With r²SCAN+rVV10, we obtain for ThMnAsN (space group P4/nmm, No. 129) a volume of 18.7 Å³/atom.

With r2SCAN meta-GGA, we obtain for orthorhombic-I HfO2 (space group Pbca, No. 61) a volume of 11.1 Å³/atom. In the lab, it shows a volume of 11.04 Å³/atom (diffraction).

Calculations on Y2Hf4O11 (space group P-1, No. 2) with DFT (PBE) yield a volume of 12.4 Å³/atom.

Calculations on U2O3Cl4 (space group C2/m, No. 12) with r²SCAN+rVV10 yield a volume of 22.7 Å³/atom.

Calculations on HfBr2Cl (space group Amm2, No. 38) with HSEsol yield a volume of 32.0 Å³/atom.

With DFT (PBEsol), we obtain for Tl2Hg2CdTe4 (space group C2) a volume of 31.4 Å³/atom.

Calculations on LaGd2O3Cl3 (space group Pmmn, No. 59) with DFT (PBE) yield a volume of 18.6 Å³/atom.

With r²SCAN+rVV10, we obtain for Sb2SeCl (space group R-3m, No. 166) a volume of 30.0 Å³/atom.

Calculations on LiAg2TaTe4 (space group P-42m, No. 111) with r²SCAN+rVV10 yield a volume of 29.8 Å³/atom.

With r2SCAN meta-GGA, we obtain for Li4Ni5O10 (space group C2/m, No. 12) a volume of 8.7 Å³/atom.

With r2SCAN meta-GGA, we obtain for Au3Cd (space group Pm-3m, No. 221) a volume of 18.0 Å³/atom. In the lab, Au3Cd (P4/mmm) shows a volume of 17.46 Å³/atom (diffraction).

With DFT (PBEsol), we obtain for CuAuSn2 (space group P-3m1, No. 164) a volume of 20.3 Å³/atom.